tetragonal Ba2MgS2Br2 (I4/mmm), biaxially strained by +2.4% in the (001) plane | r²SCAN+D4 | calculated direct gap Eg,dir: 3.425 eV
hexagonal InAlS3 (P6_3/mmc), biaxially strained by -1% in the (10-10) plane | PET-MAD-S 1.6 (machine-learned potential) | strain energy Es: 1.477 meV atom⁻¹ | avg. in-plane stress (+ = tension): -1.181 GPa
hexagonal AuCuFe2O4 (P-6m2), using the AgCuFe2O4 cell parameters | r²SCAN (remark: doubtful: a control may not isolate what it is meant to, or may not be quite as described) | near-Fermi-level density of states (DOS, window half-width ≈ 0.2 eV): 0.281 states/eV per atom | spin polarization around the Fermi energy: -47.75 % | largest local magnetic moment (spin contribution): 4.054 μB
tetragonal Cs2PdCdBr6 (I4/mmm) | PBEsol | enthalpy of formation: -1.21 eV/atom
tetragonal V4CrS4 (I4/m) | MACE-MPA-0 (machine-learned potential) | enthalpy of formation: -0.82 eV/atom
rhombohedral Ni2VTaO6 (R3) | SevenNet-l3i5 (machine-learned potential) | volume: 10.8 A^3/atom
BiTe2I4 (P-1) | HSE06+D3 | calculated energy band gap: 1.15 eV
triclinic C26H8Br2F14N2O4 (P-1), at 1 gigapascals | r²SCAN+rVV10 | calculated energy band gap: 1.90 eV
orthorhombic SrCaZnS3 (Cmcm), using the BaCaZnS3 cell parameters | HSE12s | calculated direct gap Eg,dir: 3.480 eV
tetragonal MgHfTiAg (P4mm) | PBEsol (remark: without LO-TO splitting) | highest Γ-point phonon frequency: 253 cm⁻¹
rhombohedral CoPtFe5 (R3m) | PBEsol | volume: 12.0 A^3/atom
TaPt2Se4STe (Cm) | BLYP (remark: doubtful: it includes the strain energy of another functional's geometry) | enthalpy of formation: -0.37 eV/atom
LiYBr4 (P2/m) | rev-vdW-DF2 | volume: 29.4 A^3/atom
orthorhombic Li3NpS4 (Fmmm) | SevenNet-l3i5 (machine-learned potential) | Hill-averaged shear modulus GH: 27.06 GPa | Hill Young's modulus EH: 67.38 GPa | Poisson's ratio from the Hill-averaged bulk and shear moduli: 0.245 | longitudinal wave velocity of the polycrystalline aggregate: 4.286 km/s | polycrystalline shear wave velocity: 2.490 km/s | Debye temperature ΘD from the average sound velocity: 311.8 K
trigonal Ti5Cu7 (P-3m1) | r²SCAN | net magnetization: 0.26 μB per atom
NbTe4 (P4/mcc), +1.5% biaxial strain in the (100) plane | r²SCAN | strain energy Es: 3.352 meV atom⁻¹ | avg. in-plane stress (+ = tension): 1.291 GPa
Pb2HgSnTe4 (P2/m) | SevenNet-l3i5 (machine-learned potential) | bulk elastic modulus: 38 GPa
orthorhombic Mg3YTe4 (Cmmm) | LDA | volume: 26.2 A^3/atom
monoclinic BaTiS4 (C2/c) | r²SCAN | enthalpy of formation: -1.54 eV/atom
URhIn (P-62m), +1% biaxial strain in the (0001) plane | PBEsol+SOC | net magnetization: 0.49 μB per atom
trigonal LaLuO3 (P3m1) | r²SCAN | volume: 14.6 A^3/atom
cubic Co3IrN (Pm-3m) | PET-OMat-S (machine-learned potential) | longitudinal wave velocity of the polycrystalline aggregate: 5.354 km/s | polycrystalline shear wave velocity: 2.867 km/s | Debye temperature ΘD from the average sound velocity: 430.9 K
orthorhombic CO2 (Pbcn), at 4 gigapascals | vdW-DF3-opt2 | volume: 11.4 A^3/atom; vs experiment: CO2 (Pa-3) at ambient pressure: volume 14.82 Å³/atom (150 K, diffraction)
trigonal AlSBr (P3m1) | GW (G₀W₀@r²SCAN) | calculated direct gap Eg,dir: 4.824 eV